defect chalcopyrite MgGa2Se4
functional: HSE06
theoretical minimum direct band gap: 2.91 eV
theoretical SOC-corrected band gap: 2.77 eV
experiment: band gap 2.96 eV (defect chalcopyrite-like, tetragonal, powder, 300 K, UV-Vis-NIR diffuse reflectance)